DFT results

Fr2CuCl5 in P4/mmm by HSE06 (remark: without LO-TO splitting) -> maximum zone-center phonon frequency (no LO-TO splitting) 299 cm-1
In3BN4 in P-43m by PBEsol (remark: without LO-TO splitting) -> maximum zone-center phonon frequency (no LO-TO splitting) 685 cm-1
Hg2Zn4S5Se in R3m by PBEsol (remark: without LO-TO splitting) -> maximum zone-center phonon frequency (no LO-TO splitting) 332 cm-1
orthorhombic barium disilicide, under biaxial strain of -0.8% in the (010) plane by r2SCAN (remark: without LO-TO splitting) -> maximum zone-center phonon frequency (no LO-TO splitting) 509 cm-1 [measured: BaSi2 (orthorhombic, Pnma): highest zone-centre phonon 486 cm⁻¹ (film, Raman microscopy)]
InAl2PAs2 in Immm by PBEsol (remark: without LO-TO splitting) -> maximum zone-center phonon frequency (no LO-TO splitting) 282 cm-1
FeGeF6 in R-3 by PET-OMat-S (machine-learned potential) (remark: without LO-TO splitting) -> maximum zone-center phonon frequency (no LO-TO splitting) 601 cm-1
GeSi3 in R-3m by MACE-MPA-0 (machine-learned potential) (remark: without LO-TO splitting) -> maximum zone-center phonon frequency (no LO-TO splitting) 405 cm-1 [measured: Si0.75Ge0.25 (diamond-type random alloy, Fd-3m): highest zone-centre phonon 502 cm⁻¹ (film, 300 K, Raman scattering)]
SrNi2Si2N in I4/mmm, uniaxial ε_[100] = +3%, ε⊥ = 0 by r2SCAN (remark: without LO-TO splitting) -> maximum zone-center phonon frequency (no LO-TO splitting) 918 cm-1